Calculations on ZnHgSeTe [Pmm2, no. 25] (-0.5% biaxial strain in the (100) plane) with Stillinger-Weber (force field) (remark: without LO-TO splitting) yield a top zone-centre optical mode of 302 cm^-1. Calculations on Si5C3 [Cm] with r2SCAN meta-GGA yield a minimum distance from Si to its nearest neighbors of 1.870 Å and a distance from Si to its farthest first-shell neighbor of 2.251 Å. With rigid-ion Morse (force field), we obtain for Mg3MnO4 [C2/m, no. 12] a mean atomic volume of 9.9 Å³/atom. Calculations on γ-indium monoselenide [R3m, no. 160] with DFT-LDA yield a GH of 15.65 GPa, an E_Hill of 39.89 GPa, a single-crystal elastic constant C11 of 72.37 GPa, a single-crystal elastic constant C12 of 23.80 GPa, a single-crystal elastic constant C13 of 15.06 GPa and a single-crystal elastic constant C33 of 33.89 GPa. When it is measured, the C33 is 36 GPa. Calculations on VNb2CN2 [P3m1, no. 156] with GGA-PBEsol yield a mean atomic volume of 10.0 Å³/atom. With GGA-PBEsol, we obtain for CoFe [R-3m, no. 166] a mean magnitude of the group velocity on the Fermi surface of 2.643 10⁵ m/s and a largest local spin magnetic moment μ_spin of 2.347 Bohr magnetons. As measured, CoFe (Pm-3m) has an ordered moment of 2.8 μB (for Fe, ordered alloy, approximate, neutron diffraction and magnetization). Calculations on GaAl2P3 [P3m1, no. 156] with GGA-PBEsol yield a mean atomic volume of 20.4 Å³/atom. With LAK, we obtain for BiVSe4 [P-6m2, no. 187] (+1.5% biaxial strain in the (0001) plane) a total magnetic moment per atom of 0.18 μB/atom. Calculations on BaHfZn2 [P4/mmm, no. 123] with GGA-PBE yield a formation energy of -0.04 eV/atom. Calculations on PtSSe [P3m1, no. 156] (P3m1 order with 12% unlike pairs) with MACE-MPA-0+D3(BJ) (machine-learned potential) yield a mean atomic volume of 20.5 Å³/atom. With SCAN, we obtain for AuCl [P63/mmc] (remark: doubtful: it relaxed to a cell whose proportions differ from the given one's by over 8%) a mean atomic volume of 26.3 Å³/atom. With PET-OMat-S (machine-learned potential), we obtain for AgAu4Pd [P-6m2, no. 187] a softest optical mode frequency at q = 0 (negative if unstable) of -53.70 cm^-1. With SevenNet-0 (machine-learned potential), we obtain for MnNiAl4 [I4/mmm, no. 139] a formation energy of -0.38 eV/atom. Calculations on InAl2BP4 [P3m1, no. 156] (+0.75% uniaxial strain along [0001]) with GGA-PBEsol yield a softest optical mode frequency at q = 0 (negative if unstable) of 50.70 cm^-1. Calculations on CdS [P63/mmc] with PET-MAD-S 1.6 (machine-learned potential) yield a total energy per atom referenced to the wurtzite (B4) structure of 116.0 meV per atom. Calculations on Cs2ZnS2 [Ibam, no. 72] (+1.5% biaxial strain in the (001) plane) with SevenNet-l3i5 (machine-learned potential) yield a mean atomic volume of 34.3 Å³/atom. Calculations on PbPdS2 [Imma, no. 74] with PW91 (remark: without LO-TO splitting) yield a top zone-centre optical mode of 344 cm^-1. With rSCAN, we obtain for AgNaBr2 [R-3m, no. 166] (remark: doubtful: it includes the strain energy of another functional's geometry) a formation energy of -1.19 eV/atom. Calculations on HfZr4TiN6 [Pm, no. 6] with AM05 (remark: doubtful: it includes the strain energy of another functional's geometry) yield a formation energy of -2.03 eV/atom. With r2SCAN+D3(BJ), we obtain for a 2D sheet of bismuth sulfide an IP of 6.11 eV. Calculations on a sheet of VO2 (on the lattice of WO2) with GGA-PBE yield an avg. NN distance rNN of 1.987 Å, a thickness between the outermost atoms of 2.242 Å and a ⟨d⟩ from the V site to its 6 NNs of 1.987 Å. With HSEsol, we obtain for chalcopyrite zinc tin antimonide a calculated direct band gap of 0.425 eV. As measured, it has a band gap of 0.4 eV. Calculations on MnFeO3 [R3c, no. 161] with SevenNet-0 (machine-learned potential) (remark: not the ground state; without LO-TO splitting) yield a top zone-centre optical mode of 467 cm^-1. With r2SCAN meta-GGA, we obtain for SrGaSnH [P3m1] (on the lattice of SrGaGeH) (remark: without LO-TO splitting) a top zone-centre optical mode of 1306 cm^-1. Calculations on TaCo3 [Pm-3m] (on the lattice of TaRu3) with MACE-MPA-0 (machine-learned potential) yield a vL (polycrystal) of 3.667 km/s, a transverse sound velocity vt of the polycrystalline aggregate of 2.256 km/s and a Debye temperature (elastic) of 300.3 K. Calculations on a 2D sheet of WMoSe4 (+2% biaxial strain in its plane) with r2SCAN meta-GGA (remark: doubtful) yield a hole effective mass (harmonic mean over directions) of 2.289 mₑ. Calculations on TiGe2O6 [C222, no. 21] with GGA-PBE yield a softest optical mode frequency at q = 0 (negative if unstable) of -75.33 cm^-1 and an average ε∞ of 2.973. Calculations on MoSSe [P-6m2, no. 187] (-0.8% biaxial strain in the (0001) plane) with r2SCAN meta-GGA yield a calculated direct band gap of 1.039 eV. With PET-MAD-S 1.6 (machine-learned potential), we obtain for Ag2CuAl [I-4m2, no. 119] a single-crystal elastic constant C44 of 48.45 GPa and a ν (Hill average) of 0.399. With GGA-PBE, we obtain for CuAu-I ordered InGaAs2 [P-4m2, no. 115] a mean atomic volume of 26.8 Å³/atom. With rev-vdW-DF2, we obtain for Mo2STe3 [P-3m1] (remark: doubtful: the gap is so narrow that the bands may be crossed or inverted) a calculated direct band gap of 0.022 eV. Calculations on Ti5FeSn2 [Amm2] (at 15 GPa) with GGA-PBEsol yield a mean atomic volume of 15.0 Å³/atom.